Calculated properties

## Al2NiW (Fm-3m), cell parameters taken from NbNiAl2
PBEsol results
density of states within about 0.2 eV of the Fermi energy: 0.878 states/eV per atom
Fermi velocity averaged over the Fermi surface: 3.460 10⁵ m/s
largest local magnetic moment (spin contribution): 0.000 Bohr magnetons

## SrZrO3 (Amm2)
PBEsol results
atomic volume: 14.3 Å³/atom
expt.: SrZrO3 (Pnma): volume 13.79 Å³/atom (diffraction)